DFT results

[PBEsol] WC-type zirconium monosulfide(11-20) slab, 5.2-Å-thick slab (remark: doubtful: it includes the strain energy of another functional's geometry): surface energy γ = 1.8 J/m2
[PBEsol] SrSi2 (P4132): formation energy = -0.4 eV per atom [measured: SrSi2 (I41/amd): formation enthalpy = -0.4177 eV/atom (298 K, Knudsen effusion mass spectrometry and weight loss)]